Computed values

trigonal MoTiW2S8 (No. 156), ε_biax = -0.8% in the (0001) plane by r²SCAN+rVV10 → V/N 18 Å³/atom
tetragonal YO2 (No. 136) by TASK → spectral reflectance at 589 nm 71.74 %, real part of the complex refractive index at 589 nm 0.281, extinction coefficient κ (λ = 589 nm) 1.527, real part of the complex refractive index at 193 nm 1.655, extinction coefficient κ (λ = 193 nm) 0.001
tetragonal Cu2FeMgN (No. 123) by TM → density of states within about 0.4 eV of the Fermi energy 0.506 states/eV per atom, largest single-site spin moment (m_max) 1.821 μB
monoclinic Pd2SeS3 (No. 4) by DFT-LDA → density of states within about 0.4 eV of the Fermi energy 0.179 states/eV per atom
Y2S2Te (P-3m1) by DFT (PBEsol) → CBM effective mass 0.60 mₑ
monoclinic SnTi2Sr2O8 (No. 12) by LC-ωPBE → minimum optical phonon frequency ω_min at the Γ point (imaginary modes negative) -43.73 1/cm
CdZn7Se8 (P3m1) by BLYP → calculated Eg 0.7 eV
Zr3Ti3Sn2Si (P-62m) by DFT-LDA → density of states within about 0.2 eV of the Fermi energy 0.566 states/eV per atom
trigonal Al6CuNiPt2 (No. 156), using the Pt2NiAgAl6 cell parameters by DFT (PBEsol) → density of states within about 0.2 eV of the Fermi energy 0.203 states/eV per atom
tetragonal Al2Cu (No. 139) by DFT (PBEsol) → bulk elastic modulus 105 GPa [measured: Al2Cu (I4/mcm): bulk modulus = 117 GPa (powder, equation of state fit)]
Ca2RuZnO6 (I4/m) by SevenNet-0 (machine-learned potential) → V/N 12 Å³/atom
monoclinic VLi3O4 (No. 12) by DFT (r2SCAN) → calculated Eg 1.2 eV [measured: VLi3O4 (Pmn21): optical gap = 3.87 eV (single crystal, UV-visible transmission edge)]